{"formula": "ordered Mg0.75Zn0.25Se", "sg": "Cm, #8", "xc": "PET-OMAD-S (machine-learned potential)", "cell volume per atom [Å3/atom]": 25.2}
{"formula": "Sr3MgO4", "sg": "Pm-3m", "xc": "SevenNet-l3i5+D3(BJ) (machine-learned potential)", "cell volume per atom [Å3/atom]": 15.6}
{"formula": "PtS", "sg": "P42/mmc, #131", "case": "biaxially strained by -3% in the (001) plane", "xc": "GFN1-xTB (tight binding)", "remark": "doubtful: it relaxed to a cell whose proportions differ from the given one's by over 8%", "cell volume per atom [Å3/atom]": 18.2, "experiment": "unstrained PtS (P42/mmc): volume = 18.36 Å³/atom (diffraction)"}
{"formula": "GaAl2NP2", "sg": "P3m1", "case": "-0.75% biaxial strain in the (0001) plane", "xc": "PET-MAD-S 1.6 (machine-learned potential)", "cell volume per atom [Å3/atom]": 16.7}
{"formula": "beta-AgI", "sg": "P63mc", "case": "at 2 GPa", "xc": "PBEsol", "cell volume per atom [Å3/atom]": 31.8, "experiment": "AgI (P63mc) at ambient pressure: volume = 34.03 Å³/atom (diffraction)"}
{"formula": "rock salt ScP", "xc": "PET-OMAD-S (machine-learned potential)", "cell volume per atom [Å3/atom]": 18.0, "experiment": "volume = 18.74 Å³/atom (diffraction)"}
{"formula": "Al2InP2Sb", "sg": "I-4m2, #119", "xc": "PBEsol", "cell volume per atom [Å3/atom]": 24.8}
{"formula": "GaAlP2", "sg": "P-4m2", "case": "-1% biaxial strain in the (001) plane", "xc": "GFN1-xTB (tight binding)", "cell volume per atom [Å3/atom]": 21.7}